YCuSTe in R-3m / PET-OMat-S (machine-learned potential) / volume: 23.8 Å³/atom
Ca2AsI in P3m1 / r2SCAN / volume: 34.5 Å³/atom [measured: Ca2AsI (R-3m): volume = 31.10 Å³/atom (diffraction)]
CuHf in Pm-3m / LDA / volume: 15.6 Å³/atom
Rh6Zn3Al2Ga in Cmmm / PBEsol / volume: 13.1 Å³/atom
YFeC2 in P4/nmm / r2SCAN (remark: doubtful) / volume: 11.8 Å³/atom
NaLi2YP2 in P-3m1 / HSE06 / volume: 17.5 Å³/atom
Cd2Zn5Te7 in R3m, -0.5% biaxial strain in the (0001) plane / PBEsol / volume: 29.5 Å³/atom
La2Ru3CoIn4 in P-4m2 / HSE12s / volume: 22.0 Å³/atom
TiNi3 in Pmmn, at 5 GPa / MEAM (force field) / volume: 11.7 Å³/atom [measured: TiNi3 (P63/mmc) at ambient pressure: volume = 11.67 Å³/atom (diffraction)]
Ga2Sn4BiAs in Aem2, +3.6% biaxial strain in the (001) plane / r2SCAN / volume: 32.6 Å³/atom
MgNb2O5 in Cmcm / r2SCAN / volume: 12.4 Å³/atom
SrRh2SiGe in Cm / PET-MAD-S 1.6 (machine-learned potential) / volume: 18.7 Å³/atom
In in Im-3m / PBEsol / volume: 25.8 Å³/atom [measured: In (I4/mmm): volume = 26.02 Å³/atom (diffraction)]
MnRhCoAl in F-43m / r2SCAN / volume: 12.6 Å³/atom
Ru4SiGe in Pmc21 / BEEF-vdW / volume: 13.8 Å³/atom
GaSH in Amm2 / HSE06+D3 / volume: 20.0 Å³/atom
GeBi2S4 in I-4m2 / PET-OMAD-S (machine-learned potential) / volume: 23.8 Å³/atom
MoWSi2C4 in P3m1 / r2SCAN / volume: 11.5 Å³/atom
Sc2CuGe3 in P-6m2 / r2SCAN / volume: 17.3 Å³/atom
Sr2CoVO6 in Fm-3m / HSE06 / volume: 10.8 Å³/atom
C2H9N4O4P in Cc, at 1 GPa / r²SCAN+D3(BJ) / volume: 8.4 Å³/atom [measured: C2H9N4O4P (Cc) at ambient pressure: volume = 9.31 Å³/atom (293 K, diffraction)]
Cs2LiNF6 in Fm-3m, at 3 GPa / r²SCANh / volume: 14.0 Å³/atom
Hg4Zn2S3Te3 in P3m1, at 1.5 GPa / Stillinger-Weber (force field) / volume: 26.7 Å³/atom
MgTi2C in R-3m / PBEsol / volume: 15.0 Å³/atom